Calculated properties

Calculations on Zn₂Sn₃Te₅ [R3m, no. 160] with DFT-HSE06 yield a calculated direct band gap of 0.75 eV and a calculated energy gap including spin-orbit interaction of 0.61 eV. With DFT-HSE06, we obtain for GeSi₄C₅ [I4̄, no. 82] a calculated direct band gap of 2.92 eV. With DFT-HSE06, we obtain for Zn₂SeS [P4̄m2, no. 115] a calculated direct band gap of 2.76 eV. Calculations on Co2Si-type distrontium germanide with DFT-HSE06 yield a calculated direct band gap of 0.81 eV. Calculations on RbAgHgTe₂ [Pnma, no. 62] with HSE06+D3 yield a calculated direct band gap of 0.70 eV, a calculated energy gap including spin-orbit interaction of 0.56 eV, a ρ of 7.19 g/cm³ and a decomposition energy (negative if stable) of -11 meV/atom. With DFT-HSE06, we obtain for NaBa₂WO₄N [P4mm, no. 99] a calculated direct band gap of 2.94 eV. With DFT-HSE06, we obtain for Li₃Ti₂V₃FeCo₄Ge₅ [Imm2, no. 44] a calculated direct band gap of 1.47 eV. Calculations on LiCa₃Mg₅P₅S [P3m1, no. 156] with HSEsol yield a calculated direct band gap of 1.84 eV, a ρ of 2.33 g/cm³ and a decomposition energy (negative if stable) of 14 meV/atom. With DFT-HSE06, we obtain for Pa3Ir3Sb4 [I-43d] a calculated direct band gap of 1.20 eV and a calculated energy gap including spin-orbit interaction of 0.91 eV. With DFT-HSE06, we obtain for CsDySiS₄ [P2₁2₁2₁, no. 19] (remark: 4f levels left out) a calculated direct band gap of 3.95 eV. Calculations on MgCd₂S₃ [Cmc2₁, no. 36] with DFT-HSE06 yield a calculated direct band gap of 2.94 eV. With HSEsol, we obtain for BaHfP₂ [I4̄2d, no. 122] a calculated direct band gap of 1.92 eV, a calculated energy gap including spin-orbit interaction of 1.53 eV, a ρ of 5.41 g/cm³ and a decomposition energy (negative if stable) of 299 meV/atom. With DFT-HSE06, we obtain for CsDySb₂Se₅ [Pnma, no. 62] (remark: 4f levels left out) a calculated direct band gap of 1.52 eV. Calculations on cubic hafnium pyrovanadate [Pa3̄, no. 205] with r2SCAN+U+rVV10 yield a calculated direct band gap of 3.11 eV. With DFT-HSE06, we obtain for TaNbSiTe₄ [P2₁, no. 4] a calculated direct band gap of 0.53 eV. Calculations on ScWB₄ [Pbam, no. 55] with DFT-HSE06 yield a calculated direct band gap of 0.57 eV, a ρ of 7.66 g/cm³ and a decomposition energy (negative if stable) of 126 meV/atom. With DFT-HSE06, we obtain for WSb₂O₆ [Pc, no. 7] a calculated direct band gap of 2.87 eV. In the lab, WSb2O6 (P-1) shows a band gap of 2.42 eV (nanostructure, UV-vis absorption edge of a suspension). Calculations on iron(III) niobate [C2/m, no. 12] with r2SCAN+U yield a calculated direct band gap of 2.83 eV. Experiment gives FeNbO4 (alloy, Pbcn) a band gap of 2.08 eV (photoelectrochemical spectral response). With DFT-HSE06, we obtain for NaV₂Co₂Sb₃ [P3m1, no. 156] a calculated direct band gap of 0.45 eV. With HSE06+D3, we obtain for As₂TeSe₂ [R3̄m, no. 166] a calculated direct band gap of 0.41 eV, a calculated energy gap including spin-orbit interaction of 0.35 eV, a ρ of 6.30 g/cm³ and a decomposition energy (negative if stable) of 64 meV/atom. In experiments on As2TeSe2 (amorphous), the optical gap is 1.01 eV (optical absorption edge). Calculations on Cu₂In₂TeS₃ [C2, no. 5] with DFT-HSE06 yield a calculated direct band gap of 1.07 eV and a calculated energy gap including spin-orbit interaction of 1.01 eV. With HSE06+D3, we obtain for cesium dibromoiodide [P6₃/mmc, no. 194] a calculated direct band gap of 3.01 eV, a calculated energy gap including spin-orbit interaction of 2.55 eV, a ρ of 4.51 g/cm³ and a decomposition energy (negative if stable) of 97 meV/atom. Measurements on CsIBr2 (Pnma) find a density of 4.25 g/cm³. Calculations on BaSr₂H₆ [P3̄m1, no. 164] with HSE06+D3 yield a calculated direct band gap of 3.19 eV, a calculated energy gap including spin-orbit interaction of 1.78 eV, a ρ of 3.40 g/cm³ and a decomposition energy (negative if stable) of 57 meV/atom. Calculations on AgPbZrNbO₆ [R3, no. 146] with DFT-HSE06 yield a calculated direct band gap of 4.23 eV. With DFT-HSE06, we obtain for Li₃Ti₃VPt₄In₄ [R3m, no. 160] a calculated direct band gap of 0.76 eV. Calculations on FeSeS [Pmn2₁, no. 31] with DFT-HSE06 yield a calculated direct band gap of 2.30 eV. With DFT-HSE06, we obtain for Ba₂HgS₃ [Pnma, no. 62] a calculated direct band gap of 2.32 eV. Calculations on CdPt3O7 [R-3] with DFT-HSE06 yield a calculated direct band gap of 3.11 eV. With DFT-HSE06, we obtain for ZrSnO₃ [R3̄, no. 148] a calculated direct band gap of 4.28 eV, a ρ of 4.36 g/cm³ and a decomposition energy (negative if stable) of 114 meV/atom. With DFT-HSE06, we obtain for Ag₂MgSnSe₄ [Pc, no. 7] a calculated direct band gap of 1.42 eV. With DFT-HSE06, we obtain for Pb₂Si₃O₆(TeO₃)₂ [P2₁3, no. 198] a calculated direct band gap of 5.09 eV and a calculated energy gap including spin-orbit interaction of 4.83 eV. Calculations on zinc-blende GeSi with HSE06+D3 yield a calculated direct band gap of 2.86 eV, a calculated energy gap including spin-orbit interaction of 0.99 eV, a ρ of 4.03 g/cm³ and a decomposition energy (negative if stable) of 16 meV/atom. Measurements on Si0.5Ge0.5 (alloy, amorphous) find an optical gap of 1.43 eV (film, hydrogenated a-Si,Ge:H, about 50 at.% Ge, magnetron sputtered, Tauc plot).